DFT results

We ran r²SCAN on the strontium calcium germanide Sr<sub>4</sub>CaGe<sub>3</sub> [No. 140] and found that its shear modulus μ is 25 GPa and its Young's modulus E is 61 GPa.
When the calcium lanthanum ruthenium oxide Ca₂LaRuO₆ [Pc] is calculated with r²SCAN, the phonon mean free path at 50% cumulative lattice thermal conductivity at 300 K (BTE, r2SCAN) is 28.9 nm and the 4-phonon to total scattering rate ratio for heat-carrying modes (phonon BTE, r2SCAN, 300 K) is 13.2 %.
We ran HSE06 on SnGe<sub>4</sub>O<sub>9</sub> [No. 5] and found that its theoretical E<sub>g</sub>^dir is 4.79 eV and its theoretical band gap with SOC is 4.63 eV.
When CdGa<sub>4</sub>As<sub>4</sub>Se [No. 160] (temperature: 300) is calculated with HSE06, the phonon thermal conductivity along c at 300 K from Boltzmann transport calculations with the HSE06 hybrid functional is 6.78 W m⁻¹ K⁻¹.
We ran r2SCAN+rVV10 on AlSb<sub>2</sub>Te [No. 123] and found that its incompressibility is 60 GPa.
When SrZnO2 [Pnma] is calculated with HSE06 with spin-orbit coupling where it matters, over all directions, the electron effective mass is 0.35 mₑ.
When Zn<sub>2</sub>GeSiP<sub>4</sub> [No. 82] is calculated with r²SCAN, the κ<sub>L</sub> along the highest-κ direction at 300 K (r2SCAN, BTE) is 31.36 W m⁻¹ K⁻¹.
When the (311) surface plane of Sm-Y-Co compound SmYCo<sub>4</sub> [No. 216] is calculated with r²SCAN, the surface energy is 1.4 J/m2.
When the (012) surface of AgZn3GaS5 [P1] is calculated with r²SCAN, the surface energy is 0.5 J/m2.
We ran HSE06 on pyrite-type zinc diselenide [No. 205] and found that its theoretical E<sub>g</sub>^dir is 1.93 eV and its theoretical band gap with SOC is 1.65 eV.
We ran HSE06, on the structure from r2SCAN on the potassium zinc oxide K<sub>2</sub>ZnO<sub>2</sub> [No. 72] and found that its ε<sub>∞</sub> (HSE06) is 2.91.
When the indium aluminum phosphide InAlP<sub>2</sub> [No. 115] is calculated with G0W0 with spin-orbit coupling, the theoretical band-gap energy is 2.4 eV. In the lab, Al0.5In0.5P (alloy, F-43m) shows a smallest direct gap of 2.69 eV (film, 5 K).